Q: What does WC give for Fe3Co2Ni [#123]?
A: The DOS within ~0.2 eV of E_F is 0.999 states/eV per atom, the spin polarization near the Fermi level is -71.59 % and the max. atomic spin moment m_s is 2.739 μ_B.

Task: estimate the HSE06 result for a sheet of GeSnSe4 (+1.6% biaxial strain in its plane).
Answer: IP 6.4 eV

Q: What does HSE06@PBE give for ordered In0.25Ga0.75Se [#156]?
A: The calculated band gap E_g is 1.2 eV.

Task: estimate the GW (G0W0@PBEsol) result for GaN (+2% biaxial strain parallel to (0001)).
Answer: calculated band gap E_g 2.8 eV
When unstrained GaN (wurtzite, P63mc) is measured, the band gap is 3.39 eV (298 K).

Q: What does PBE give for CdSiO3 [R-3] (at 2 GPa)?
A: The mass density is 5.908 g cm⁻³, the average nearest-neighbor distance is 1.879 Å and the shortest interatomic distance involving Cd is 2.186 Å.
Experimentally, CdSiO3 (monoclinic, P21/c) at ambient pressure has a density of 5.1 g/cm³ (298 K).

Q: What does PET-MAD-S 1.6 (machine-learned potential) give for B2 TiRu [Pm-3m]?
A: The mean atomic volume is 15 Å3/atom.
Measurements on it find a volume of 14.42 Å³/atom (diffraction).

Q: What does LDA give for WMo2C3 [#187] (external pressure of 9 GPa)?
A: The calculated band gap E_g is 0.0 eV.

Task: estimate the GFN1-xTB (tight binding) result for ordered InP0.25As0.75 [#7] (remark: without LO-TO splitting).
Answer: maximum zone-center phonon frequency (no LO-TO splitting) 329 cm-1

Q: What does PBEsol give for PbCdSSe [#160]?
A: The calculated smallest valence-to-conduction band gap at the same k-point is 1.535 eV.

Q: What does PBE+U give for SrCo2B2O6 [I-42m]?
A: The formation energy per atom is -2.4 eV per atom.

Task: estimate the optB88-vdW result for Cu2InAl3 [Fmm2].
Answer: DOS within ~0.2 eV of E_F 0.349 states/eV per atom

Task: estimate the r²SCAN result for Ti2CN [Cmmm].
Answer: DOS within ~0.4 eV of E_F 0.297 states/eV per atom and energy relative to the Cm ordering 1.148 meV per atom

Q: What does PBE give for ordered In0.5Ga0.5AlSe3 [#146] (+2.4% biaxial strain parallel to (0001))?
A: The lattice constant a is 6.793 Å, the unit cell dimension c is 17.59 Å, the mass density is 5.049 g cm⁻³, the average nearest-neighbor distance is 2.620 Å, the minimum first-shell coordination distance d_min of Se is 2.588 Å and the maximum first-shell bond length around selenium is 2.865 Å.

Q: What does PBE give for Li2AgAl [#225]?
A: The min. optical phonon freq. at Γ (imag. as negative) is 127.4 cm-1.

Task: estimate the revPBE result for ordered Sc0.875In0.125N [#166] (remark: doubtful: the gap is so narrow that the bands may be inverted).
Answer: CBM effective mass 0.32 m_0

Q: What does r²SCAN give for a freestanding sheet of ordered Zr0.5Ti0.5SSe (+2% uniaxial strain along the shortest lattice vector, other dimensions fixed) (remark: doubtful)?
A: The electron affinity is 5.5 eV.

Task: estimate the LDA result for θ-CuGa2 [#123].
Answer: DOS within ~0.2 eV of E_F 0.250 states/eV per atom and average Fermi velocity 10.88 10⁵ m/s

Q: What does SevenNet-0 (machine-learned potential) give for ordered Mg0.5Zn0.5F2 [#65]?
A: The G_VRH is 39.05 GPa and the Young's modulus (Voigt–Reuss–Hill average) is 102.8 GPa.

Task: estimate the PBE result for columbite TiO2.
Answer: calculated band gap E_g 2.7 eV
In experiments on TiO2 (Pbcn), the band gap is 3.18 eV (powder, nanostructure, valence-loss EELS and UV-VIS diffuse reflectance).

Q: What does PET-OMAD-S (machine-learned potential) give for Be3La2P4 [#187] (-0.75% biaxial strain parallel to (0001)) (remark: without LO-TO splitting)?
A: The maximum zone-center phonon frequency (no LO-TO splitting) is 720 cm-1.

Q: What does PBE give for zinc-blende GaAs [F-43m] (-1% uniaxial strain along [111]) (remark: without LO-TO splitting)?
A: The maximum zone-center phonon frequency (no LO-TO splitting) is 261 cm-1.
Experimentally, unstrained GaAs (F-43m) has a highest zone-centre phonon of 268.2 cm⁻¹ (far-infrared ellipsometry).

Q: What does LDA give for AuIn2Sn2Sb [#160] (remark: doubtful: it includes the strain energy of another functional's geometry)?
A: The formation energy per atom is 0.0 eV per atom.

Q: What does PBEsol give for ScYAl2O6 [#121]?
A: The min. optical phonon freq. at Γ (imag. as negative) is -236.3 cm-1 and the average ε_∞ is 4.669.

Q: What does PBE give for EuPdPtAs2 [P4/nmm] (-1.5% biaxial strain in the (001) plane)?
A: The lattice constant a is 4.420 Å, the unit cell dimension c is 10.09 Å, the mass density is 10.17 g cm⁻³, the average nearest-neighbor distance is 2.675 Å, the minimum first-shell coordination distance d_min of Pd is 2.456 Å and the maximum first-shell bond length around palladium is 2.548 Å.